Computed values

According to PBEsol, a (001)-oriented surface of Hf3SnO8 [Immm] (10.2 Å film) has an ionization potential (IP) of 7.01 eV.
According to PBEsol, the (010) surface of MgZnO2 [C2/m] (6.0 Å film) has an ionization potential (IP) of 4.94 eV.
According to PBE+D3(BJ), a 2D sheet of tin(II) oxide [Pmn21] (1 layer) has an ionization potential (IP) of 5.40 eV. In experiments on SnO (P4/nmm), the ionisation energy is 4.65 eV (film, p-type, measured in air, photoelectron spectroscopy in air).
At the HSE06@PBE level, a 2D sheet of rhombohedral tungsten(IV) sulfide (3 layers) (remark: doubtful) shows an ionization potential (IP) of 5.20 eV. Experimentally, WS2 (R3m) has an ionisation energy of 5.74 eV (film, 1 layer).
According to r²SCAN, a (110)-oriented surface of anatase titanium(IV) oxide (6.7 Å film) has an ionization potential (IP) of 6.81 eV. In experiments on TiO2 (anatase, I41/amd), the ionisation energy is 7.3 eV (valence band maximum relative to vacuum).
At the PBEsol level, the (111) surface of cubic SrF2 [Fm-3m] (10.0 Å film) shows an ionization potential (IP) of 7.76 eV. As measured, SrF2 (Fm-3m) has an ionisation energy of 10.96 eV (printed as work function, counted from valence band top).
According to RPBE, the (11-20) surface of SnGe3 [R3m] (12.7 Å film, hydrogen-capped) has an ionization potential (IP) of 4.32 eV.
At the HSE06 level, a sheet of BaSnPCl (remark: doubtful) shows an ionization potential (IP) of 5.20 eV.
At the PBE+D3(BJ) level, a 2D sheet of Sc2SeTe2 [R3m] (1 layer) (remark: doubtful) shows an ionization potential (IP) of 5.22 eV.
According to PBEsol, a (100)-oriented surface of In3PAs2 [Imm2] (8.5 Å film) has an ionization potential (IP) of 5.02 eV.
According to HSE06, a 2D sheet of BiSbSe3 [R3m] (1 layer) (remark: doubtful) has an ionization potential (IP) of 6.09 eV.
According to HSE06, a 2D sheet of MoSSe [P3m1] (2 layers) has an ionization potential (IP) of 6.20 eV.
According to r2SCAN+rVV10, a sheet of BiSb5Se3Te6 [Cm] (1 layer) has an ionization potential (IP) of 5.18 eV.
According to PBE+D3(BJ), a sheet of Sb2SSeTe [Pm] (2 layers) (remark: doubtful) has an ionization potential (IP) of 4.77 eV.
According to PBE, a (10-10)-oriented surface of 3R-copper scandium oxide (5.5 Å film) has an ionization potential (IP) of 5.18 eV.
According to HSE06@PBE, a (110)-oriented surface of zincblende gallium monophosphide [F-43m] (13.5 Å film) has an ionization potential (IP) of 5.74 eV. As measured, it has an ionisation energy of 6.01 eV ((110) face).
At the PBEsol level, a (100)-oriented surface of CuBiSeO [P4/nmm] (4.0 Å film) shows an ionization potential (IP) of 3.79 eV.
At the PBEsol level, a (110)-oriented surface of zincblende tin monocarbide (7.1 Å film, hydrogen-capped) shows an ionization potential (IP) of 4.56 eV.
According to r²SCAN, a 2D sheet of Sn3S2Se4 [Cm] (2 layers) (remark: doubtful) has an ionization potential (IP) of 6.18 eV.
According to rSCAN, a 2D sheet of GaAlIn10Te12 (remark: doubtful) has an ionization potential (IP) of 5.62 eV.
According to HSE06@PBE, a (11-20)-oriented surface of ordered CdS0.5Se0.5 [P3m1] (4.2 Å film) has an ionization potential (IP) of 6.62 eV.
At the PBEsol level, the (11-20) surface of LiInTe2 [P3m1] (9.0 Å film) shows an ionization potential (IP) of 5.54 eV.
At the r2SCAN0+D4 level, the (0001) surface of α-quartz SiO2 [P3221] (16.3 Å film) shows an ionization potential (IP) of 10.27 eV. When SiO2 (amorphous) is measured, the ionisation energy is 9.4 eV.
At the revPBE+D3(BJ) level, the (11-20) surface of InGaZnO4 [R3m] (6.6 Å film) shows an ionization potential (IP) of 6.22 eV.